Simulation summary

When Zn₇Mn₉S₁₆ (P4̄, #81) is calculated with r2SCAN, the maximum local moment m_max is 4.16 Bohr magnetons, the magnetization is 0.09 T and the energy change from FM to the most stable non-FM ordering is -125 meV per magnetic atom.

When CuMg₄O₅ (C2/m, #12) is calculated with r2SCAN+U+rVV10, the mass density is 4.31 g cm⁻³.

When SrCaGeTa4Si7O28 (P1) is calculated with r2SCAN, the magnetic moment per atom is 0.0 Bohr magnetons per atom.

We ran r2SCAN on the (01-15) surface of Ti2W3Re2Os (R-3m) and found that its surface formation energy is 3.6 J m⁻².

We ran PBEsol on NH₄Ga₃F₉ (P6₃mc, #186) and found that its formation energy per atom is -1.9 eV per atom.

We ran r2SCAN+rVV10 on HfGeTe (P4/nmm, #129) and found that its mean atomic volume is 23 Å3/atom. When it is measured, the volume is 21.22 Å³/atom (diffraction).

When Ir3Sn2Ge (P-62m) is calculated with r2SCAN, the mean atomic volume is 19 Å3/atom.

When the (011̄8) PbGeTe₂ surface (R3m, #160) is calculated with r2SCAN+rVV10, the surface formation energy is 0.3 J m⁻².

We ran HSE06 on HgAl₂SiAs₄ (I4̄2m, #121) (temperature: 300, grain: 50) and found that its HSE06 κ_ph(300 K) along the crystallographic c axis from the Peierls–Boltzmann equation is 8.06 W/m·K and its HSE06 lattice thermal conductivity for 50 nm grains normalized to the bulk value at 300 K is 37 %.

When VTe₃ (Cmcm, #63) is calculated with r2SCAN+rVV10, the maximum local moment m_max is 1.06 Bohr magnetons, the magnetization is 0.00 T, the magnitude of the spin polarisation P at the Fermi energy is 0.00 % and the energy change from FM to the most stable non-FM ordering is -19 meV per magnetic atom.

We ran r2SCAN+rVV10 on ordered In₀.₅Ga₀.₅S (Pmn2₁, #31) and found that its magnetic moment per atom is 0.0 Bohr magnetons per atom.

We ran r2SCAN on the (21-30) surface of 4H-GaP (P63mc) and found that its surface formation energy is 0.9 J m⁻². In the lab, GaP (F-43m) shows a surface energy of 1.5 J/m² (single crystal, (110) face, indentation bend fracture).